| compound | symmetry | case | observed | theory | remark | result |
|---|---|---|---|---|---|---|
| triclinic Al₃Ga₃AsP₅ | P1 | - | - | PET-OMat-S (machine-learned potential) | - | incompressibility 76 GPa |
| CsCl-type PdLi | - | - | - | MACE-MPA-0 (machine-learned potential) | - | longitudinal sound speed in the polycrystalline material 3.839 km/s; transverse wave speed cT in a polycrystalline solid 2.111 km/s; Debye temperature ΘD from the average sound velocity 294.4 K |
| tetragonal NbO₂ | I4₁/amd | [110] axis strained uniaxially by +1% | - | GGA-PBEsol | - | density of states within about 0.2 eV of the Fermi energy 0.250 states/eV per atom; strain energy 0.818 meV atom⁻¹; tension-positive uniaxial stress 2.384 GPa |
| orthorhombic In₂Sc₂YN₅ | Imm2 | +1% equibiaxial strain in (001) | - | LDA | - | CBM effective mass 0.27 m_e |
| NaCrSe2 | C2/m | at 2 GPa | NaCrSe2 (R-3m) at ambient pressure: saturation moment per atom 0.75 μB (single crystal, in a saturating field, 2 K, SQUID magnetometry) | mBJ | not the ground state | total magnetic moment per atom 0.00 μB/atom |
| orthorhombic PdPBr | P2₁2₁2₁ | -1.5% biaxial (100) strain at constant perpendicular cell length | - | GGA-PBE | - | strain energy 3.198 meV atom⁻¹; average in-plane stress (tensile positive) -1.597 GPa |
| wurtzite CuI | P63mc | - | volume 28.51 Å³/atom (diffraction) | CHGNet 0.3.0+D3(BJ) (machine-learned potential) | - | cell volume per atom 26.6 Å³/atom |
| hexagonal AuScGe | P6₃mc | +2% equibiaxial strain in (112̄0) | - | SCAN | doubtful: the average over energy may be far from the value at the Fermi level itself, and can even change the other way | density of states within about 0.2 eV of the Fermi energy 0.359 states/eV per atom |
| monoclinic ZrCu | Cm | - | ZrCu (amorphous): density 7.3 g/cm³ (melt-spun metallic glass ribbon) | GGA-PBEsol | - | lattice parameter along the a axis 6.426 Å; lattice parameter b 8.158 Å; unit-cell parameter c 5.321 Å; crystallographic density Dx 7.618 g/cm^3; average nearest-neighbor distance 2.611 Å; β (conventional cell) 104.7 degrees |
| trigonal AuLi₂Cl₃ | P3̄m1 | - | - | GGA-PBEsol | - | E_f -1.14 eV per atom |
| orthorhombic Mg₃Sb₂As₂P₂ | Cmm2 | +1% [010] uniaxial strain, lateral dimensions fixed | - | r²SCAN | - | density of states within about 0.2 eV of the Fermi energy 0.222 states/eV per atom; strain energy 0.453 meV atom⁻¹; tension-positive uniaxial stress 0.634 GPa |
| NiPtAl5 | R3m | - | - | AM05 | doubtful: it includes the strain energy of another functional's geometry | E_f -0.34 eV per atom |